DFT results

Compound; Symmetry; Case; Functional; Volume [Å³/atom]; experiment
LuPd2Sb; Fm-3m; -; MACE-MPA-0 (machine-learned potential); 18.9; -
AgAu2In2Ni; R3m; -; DFT (PBEsol); 20.0; -
PtIrCu2Al6; P3m1; -; DFT (PBEsol); 15.3; -
AlMo5Ti; Fmm2; under an applied pressure of 1.5 GPa; DFT (r2SCAN); 15.5; -
Br2OS; P21/c; under an applied pressure of 1 GPa; PET-OMat-S+D3(BJ) (machine-learned potential); 24.1; -
CdPb3Sn2Te6; C2/m; -; SOGGA11; 31.5; -
Cu5Ti; F-43m; uniaxial strain ε = +0.5% along [110]; BEEF-vdW; 13.3; -
wurtzite ZnTe; P63mc; -; hybrid DFT (HSE06); 29.0; volume = 27.59 Å³/atom (diffraction)